compound; space group; case; theory; remark; total (electronic + ionic) dielectric constant; experimental value
2H-SnS2; P-3m1; -1.6% biaxial strain in the (0001) plane; PBE+D3(BJ); -; 14.7; unstrained SnS2 (P-3m1): static permittivity = 6.2 (along c, infrared reflectivity)
B1 NaBr; -; (111) plane strained biaxially by +0.75%; PBE; -; 7.1; unstrained NaBr (NaCl structure, Fm-3m): static permittivity = 5.99
Li2CuBr3; P-3m1, No. 164; -; PBEsol; -; 21.8; -
Mg3ZnO4; Pm-3m, No. 221; -; PBEsol; -; 12.7; -
shcherbinaite (V2O5); -; under an applied pressure of 1 GPa; PBE+D3(BJ); -; 19.5; V2O5 (Pmmn) at ambient pressure: static permittivity = 13.8
CsO; Immm; +2% biaxial strain in the (100) plane, other dimensions held; PBEsol; -; 8.0; -
scrutinyite-type SnO2; -; ε_biax = +2% in the (010) plane, all other strains zero; PBEsol; doubtful; 13.6; unstrained SnO2 (P42/mnm): static permittivity = 9 (ceramic)
rutile GeO2; -; (001) plane strained biaxially by +1%; PBE+D3(BJ)-ATM; -; 15.8; unstrained GeO2 (P42/mnm): static permittivity = 14.5 (single crystal, in the basal plane, infrared reflectance)
Sc2O3; R-3c, No. 167; under an applied pressure of 6 GPa; PBEsol; -; 18.5; Sc2O3 (phase not stated) at ambient pressure: static permittivity = 14 (single crystal, 298 K, 50 Hz to 50 kHz)
demicheleite-(Br) (BiSBr); -; (100) plane strained biaxially by -1.5%; PBE+D3(BJ); -; 31.6; -
zinc-blende ZnS; -; under an applied pressure of 1.5 GPa; PBEsol; -; 8.8; ZnS (β, F-43m) at ambient pressure: static permittivity = 8.3
ScAgO2; P63/mmc, No. 194; -; r²SCAN; -; 12.2; -